r²SCAN run on Ca2GaSnN3 (space group Cm) finished: magnetic moment = 0.00 μB/atom
r²SCAN run on Ba2NiCoN2 (space group C2/m) finished: magnetic moment = 0.00 μB/atom
r²SCAN run on V2Cr3Si (space group P-3m1) finished: magnetic moment = 0.37 μB/atom
r²SCAN run on HfOs (space group Pm-3m) finished: magnetic moment = 0.00 μB/atom
r²SCAN run on Cs4SnGe8 (space group I4mm) finished: magnetic moment = 0.00 μB/atom
r²SCAN+rVV10 run on anti-Ruddlesden-Popper Ca4Sb2O (space group I4/mmm) finished: magnetic moment = 0.00 μB/atom
r²SCAN run on CaBe4CN2 (space group R-3m) finished: magnetic moment = 0.00 μB/atom
HSE run on Zr2WN4 (space group P-1) finished: magnetic moment = 0.00 μB/atom
r²SCAN run on cubic perovskite strontium cobaltite (space group Pm-3m) finished: magnetic moment = 0.57 μB/atom [lab value: saturation moment per atom = 0.5 μB (cubic perovskite)]
r²SCAN run on Al2MoO5 (space group C2/c) (remark: the magnetic order is undecided) finished: magnetic moment = 0.05 μB/atom
r²SCAN run on AgPtAuO2 (space group P2/m) (remark: the magnetic order is undecided) finished: magnetic moment = 0.03 μB/atom
r²SCAN run on BaCo4N2 (space group Immm) finished: magnetic moment = 0.00 μB/atom
r²SCAN run on PbHf3O8 (space group P-42m) finished: magnetic moment = 0.00 μB/atom
HSE run on Ca2RuO5 (space group P21/c) (remark: the magnetic order is undecided) finished: magnetic moment = 0.25 μB/atom
r²SCAN run on SmCrO3 (samarium chromite) (space group Pnma) (remark: 4f moments left out) finished: magnetic moment = 0.00 μB/atom
r²SCAN run on MnGeSi2N5 (space group P-1) finished: magnetic moment = 0.00 μB/atom
r²SCAN run on TiGaSn (space group I4/mmm) finished: magnetic moment = 0.00 μB/atom
r²SCAN run on Mg2ZrO4 (space group P4122) finished: magnetic moment = 0.00 μB/atom
r²SCAN run on ScIn3O3 (space group P3) finished: magnetic moment = 0.00 μB/atom
r²SCAN run on Sc2TaN3 (space group P63/mmc) finished: magnetic moment = 0.00 μB/atom
r²SCAN+rVV10 run on W2SiO6 (space group Cm) finished: magnetic moment = 0.00 μB/atom
r²SCAN+U run on KFe2Ti4O11(OH) (space group C2/m) finished: magnetic moment = 0.00 μB/atom
HSE run on Y8MnFe4Sc3O24 (space group Cc) finished: magnetic moment = 0.00 μB/atom
r²SCAN+rVV10 run on Cr3Mn2 (space group I4/mmm) finished: magnetic moment = 0.00 μB/atom
r²SCAN run on Sc4Mg3Ag3 (space group P4/nmm) (remark: the magnetic order is undecided) finished: magnetic moment = 0.00 μB/atom
r²SCAN run on Y3AlN4 (space group Cmc21) finished: magnetic moment = 0.00 μB/atom
r²SCAN+rVV10 run on Bi2PN (space group P21) finished: magnetic moment = 0.00 μB/atom
r²SCAN+U run on FeVO3 (space group C2) (remark: the magnetic order is undecided) finished: magnetic moment = 0.00 μB/atom [lab value: FeVO3 (phase not stated): saturation moment per atom = 0.03 μB (4.2 K, at 11 kG, weak net moment, vibrating coil magnetometer)]
GGA-PBEsol run on YNiSi (space group P-6m2) finished: magnetic moment = 0.00 μB/atom
r²SCAN run on SrSc2SiO6 (space group Pnma) finished: magnetic moment = 0.00 μB/atom
GGA-PBEsol run on Ba3Fe2ZrTi2Ge2N6 (space group P4/nmm) (remark: the magnetic order is undecided) finished: magnetic moment = 0.16 μB/atom
r²SCAN+rVV10 run on BiMoS3 (space group Amm2) finished: magnetic moment = 0.00 μB/atom